Calculated properties

CuCaO$_2$ (space group P4/mmm, no. 123), ε$_{biax}$ = -1% in the (100) plane by DFT-PBEsol -> lattice constant c 3.117 Å, density 4.978 g/cm³, mean distance to the nearest neighbour 2.037 Å, shortest distance from O to its first shell of neighbours 1.890 Å, longest distance from O to its first shell of neighbours 1.920 Å, strain normal to the (100) plane 0.616 % [observed: unstrained CuCaO2 (P4/mmm): a = 3.853, c = 3.177 Å (powder)]
lunar caustic (space group R$\bar{3}$c, no. 167) by DFT-r2SCAN (remark: doubtful) -> lattice constant c 16.95 Å [observed: a = 5.174, c = 17.018 Å (calcite type (NaNO3 structure), hexagonal cell, 483 K)]
alpha-cristobalite silicon(IV) oxide (space group P4$_1$2$_1$2, no. 92) by DFT-PBEsol (remark: doubtful) -> lattice constant c 7.041 Å [observed: a = 4.96, c = 6.94 Å (α-cristobalite)]
AgHF2 (space group R-3m) by DFT-PBEsol (remark: doubtful) -> lattice constant c 14.05 Å
tetragonal barium dioxide, at a pressure of 10 GPa by DFT-PBEsol (remark: doubtful) -> lattice constant c 6.523 Å [observed: BaO2 (tetragonal CaC2 type, I4/mmm) at ambient pressure: a = 3.815, c = 6.851 Å (298 K)]
B$_3$N$_2$As (space group I$\bar{4}$m2, no. 119), uniaxial [100] strain of -2% by DFT-PBEsol -> lattice constant c 12.20 Å, density 4.682 g/cm³, mean distance to the nearest neighbour 1.683 Å, shortest distance from As to its first shell of neighbours 1.946 Å, longest distance from As to its first shell of neighbours 1.958 Å, mean transverse strain 0.295 %
2H-carborundum, ε$_{biax}$ = -2.25% in the (10$\bar{1}$0) plane by DFT-PBEsol -> lattice constant c 4.937 Å, density 3.337 g/cm³, mean distance to the nearest neighbour 1.860 Å, shortest distance from C to its first shell of neighbours 1.860 Å, longest distance from C to its first shell of neighbours 1.874 Å, strain normal to the (10-10) plane 0.803 % [observed: unstrained SiC (2H (wurtzite), P63mc): a = 3.08, c = 5.05 Å; unstrained SiC (2H wurtzite, P63mc): density 3.2 g/cm³ (single crystal, X-ray density, X-ray diffraction)]
AlB$_2$N$_3$ (space group I$\bar{4}$m2, no. 119), ε$_{biax}$ = -0.5% in the (100) plane by DFT-PBEsol -> lattice constant c 11.86 Å, density 3.474 g/cm³, mean distance to the nearest neighbour 1.640 Å, shortest distance from B to its first shell of neighbours 1.599 Å, longest distance from B to its first shell of neighbours 1.616 Å, strain normal to the (100) plane 0.166 %
B2NAs (space group P-4m2), -1% biaxial strain in the (100) plane by DFT-r2SCAN -> lattice constant c 4.237 Å, density 4.877 g/cm³, mean distance to the nearest neighbour 1.770 Å, shortest distance from N to its first shell of neighbours 1.700 Å, longest distance from N to its first shell of neighbours 1.718 Å, strain normal to the (100) plane 0.340 %
hexagonal diamond Si (space group P63/mmc), +1.5% biaxial strain in the (10-10) plane by DFT-r2SCAN -> lattice constant c 6.431 Å, density 2.265 g/cm³, mean distance to the nearest neighbour 2.356 Å, shortest distance from Si to its first shell of neighbours 2.356 Å, longest distance from Si to its first shell of neighbours 2.398 Å, strain normal to the (10-10) plane -0.630 % [observed: unstrained Si (Si(IV), hexagonal hP4, P63/mmc): a = 3.8, c = 6.28 Å (293 K, metastable phase); unstrained Si (phase not stated): density 2.33 g/cm³ (p+ diffused layer)]
Al$_2$GaN$_3$ (space group I4/mmm, no. 139), uniaxial [100] strain of +2% by DFT-PBEsol -> lattice constant c 12.23 Å, density 5.209 g/cm³, mean distance to the nearest neighbour 2.019 Å, shortest distance from Ga to its first shell of neighbours 2.071 Å, longest distance from Ga to its first shell of neighbours 2.078 Å, mean transverse strain -0.341 %
rhombohedral Sb (space group R-3m), -0.75% biaxial strain in the (10-10) plane by DFT-PBEsol -> lattice constant c 10.98 Å, density 6.841 g/cm³, mean distance to the nearest neighbour 2.919 Å, shortest distance from Sb to its first shell of neighbours 2.919 Å, longest distance from Sb to its first shell of neighbours 3.284 Å, strain normal to the (10-10) plane 0.638 % [observed: unstrained Sb (A7, alpha-arsenic type, R-3m): a = 4.3, c = 11.252 Å; unstrained Sb (α, R-3m): density 6697 kg/m³ (298 K)]
AlGaN$_2$ (space group R$\bar{3}$m, no. 166), ε$_{biax}$ = -1% in the (11$\bar{2}$0) plane by DFT-PBEsol -> lattice constant c 14.20 Å, density 5.936 g/cm³, mean distance to the nearest neighbour 2.035 Å, shortest distance from N to its first shell of neighbours 2.020 Å, longest distance from N to its first shell of neighbours 2.091 Å, strain normal to the (11-20) plane 0.396 %
AlGaO$_3$ (space group R3m, no. 160), ε$_{biax}$ = +1.5% in the (0001) plane by rev-vdW-DF2 (remark: doubtful) -> lattice constant c 18.32 Å, longest distance from Al to its first shell of neighbours 2.071 Å, strain normal to the (0001) plane -6.135 %
tetragonal PbTiO3 (space group P4mm) by DFT-r2SCAN (remark: doubtful) -> lattice constant c 4.367 Å [observed: a = 3.903, c = 4.154 Å (tetragonal perovskite, 293 K)]
barium carbonate (space group R3m, no. 160), uniaxial [0001] strain of +1.5% by DFT-r2SCAN (remark: doubtful) -> lattice constant c 9.100 Å
Al$_3$PAs$_2$ (space group P3m1, no. 156), ε$_{biax}$ = -2% in the (10$\bar{1}$0) plane by DFT-PBEsol -> lattice constant c 9.531 Å, density 3.362 g/cm³, mean distance to the nearest neighbour 2.390 Å, shortest distance from Al to its first shell of neighbours 2.346 Å, longest distance from Al to its first shell of neighbours 2.436 Å, strain normal to the (10-10) plane 1.448 %
w-BN (space group P63mc), +1% biaxial strain in the (10-10) plane by DFT-PBEsol -> lattice constant c 4.247 Å, density 3.439 g/cm³, mean distance to the nearest neighbour 1.561 Å, shortest distance from B to its first shell of neighbours 1.561 Å, longest distance from B to its first shell of neighbours 1.591 Å, strain normal to the (10-10) plane -0.209 % [observed: unstrained BN (w-BN, P63mc): a = 2.55, c = 4.213 Å (298 K, X-ray structural analysis); unstrained BN (wurtzite, P63mc): density 3.48 g/cm³ (300 K)]
Al$_2$BP$_3$ (space group I$\bar{4}$m2, no. 119), uniaxial [100] strain of +1% by DFT-PBEsol -> lattice constant c 15.95 Å, density 2.517 g/cm³, mean distance to the nearest neighbour 2.204 Å, shortest distance from B to its first shell of neighbours 2.087 Å, longest distance from B to its first shell of neighbours 2.102 Å, mean transverse strain -0.207 %
lithium hexafluoroarsenate(V) (space group R$\bar{3}$, no. 148) by DFT-r2SCAN -> lattice constant c 13.04 Å, density 3.617 g/cm³, mean distance to the nearest neighbour 1.776 Å [observed: a = 5.016, c = 13.028 Å (powder XRD)]
α-aluminium trifluoride by DFT-PBEsol -> lattice constant c 12.58 Å, density 3.147 g/cm³, mean distance to the nearest neighbour 1.818 Å, shortest distance from Al to its first shell of neighbours 1.818 Å, longest distance from Al to its first shell of neighbours 1.818 Å [observed: a = 4.931, c = 12.446 Å (powder X-ray diffraction), density 3.07 g/cm³ (288 to 298 K)]
Zn$_2$CdSe$_3$ (space group I$\bar{4}$m2, no. 119) by DFT-PBEsol (remark: doubtful) -> lattice constant c 17.50 Å
KO$_3$Cl phase II (space group R3m, no. 160) by DFT-r2SCAN (remark: doubtful) -> lattice constant c 8.341 Å
Zn$_2$MgO$_3$ (space group I$\bar{4}$m2, no. 119), ε$_{biax}$ = +1% in the (100) plane by DFT-PBEsol -> lattice constant c 13.66 Å, density 4.693 g/cm³, mean distance to the nearest neighbour 1.978 Å, shortest distance from Zn to its first shell of neighbours 1.982 Å, longest distance from Zn to its first shell of neighbours 1.988 Å, strain normal to the (100) plane -0.901 %
α-elemental magnesium, ε$_{biax}$ = +4.5% in the (10$\bar{1}$0) plane by DFT-PBEsol -> lattice constant c 5.370 Å, density 1.704 g/cm³, mean distance to the nearest neighbour 3.130 Å, shortest distance from Mg to its first shell of neighbours 3.130 Å, longest distance from Mg to its first shell of neighbours 3.325 Å, strain normal to the (10-10) plane -3.736 % [observed: unstrained Mg (HCP, P63/mmc): density 1.74 g/cm³ (298 K); unstrained Mg (hcp, P63/mmc): a = 3.209, c = 5.213 Å (293 K)]
delafossite LaCuO$_2$ by DFT-PBEsol (remark: doubtful) -> lattice constant c 16.81 Å [observed: a = 3.83, c = 17.1 Å (diffraction)]
AlB2N2P (space group I-4m2), -2.4% uniaxial strain along [100] by DFT-PBEsol -> lattice constant c 12.77 Å, density 3.253 g/cm³, mean distance to the nearest neighbour 1.751 Å, shortest distance from B to its first shell of neighbours 1.678 Å, longest distance from B to its first shell of neighbours 1.909 Å, mean transverse strain 0.387 %
Au$_2$Ba (space group P6/mmm, no. 191) by DFT-PBEsol (remark: doubtful) -> lattice constant c 4.094 Å [observed: a = 4.804, c = 4.119 Å (diffraction)]
hcp rhenium (space group P6$_3$/mmc, no. 194), ε$_{biax}$ = -3% in the (10$\bar{1}$0) plane by DFT-PBEsol -> lattice constant c 4.309 Å, density 21.99 g/cm³, mean distance to the nearest neighbour 2.668 Å, shortest distance from Re to its first shell of neighbours 2.668 Å, longest distance from Re to its first shell of neighbours 2.786 Å, strain normal to the (10-10) plane 2.681 % [observed: unstrained Re (P63/mmc): density 21100 kg/m³ (300 K); unstrained Re (hcp, P63/mmc): a = 2.76, c = 4.46 Å (298 K)]
B$_3$N$_2$P (space group I$\bar{4}$m2, no. 119), ε$_{biax}$ = -1% in the (100) plane by DFT-PBEsol -> lattice constant c 11.74 Å, density 3.386 g/cm³, mean distance to the nearest neighbour 1.656 Å, shortest distance from N to its first shell of neighbours 1.612 Å, longest distance from N to its first shell of neighbours 1.629 Å, strain normal to the (100) plane 0.332 %
LiNiBC (space group P4/nmm) by DFT-PBEsol (remark: doubtful) -> lattice constant c 7.497 Å
delafossite CuAlO2 (space group R-3m), +0.75% uniaxial strain along [11-20] by DFT-PBEsol -> lattice constant c 16.91 Å, density 5.099 g/cm³, mean distance to the nearest neighbour 1.868 Å, shortest distance from Al to its first shell of neighbours 1.905 Å, longest distance from Al to its first shell of neighbours 1.914 Å, mean transverse strain -0.130 % [observed: unstrained CuAlO2 (delafossite, R-3m): a = 2.858, c = 16.958 Å, density 5.06 g/cm³]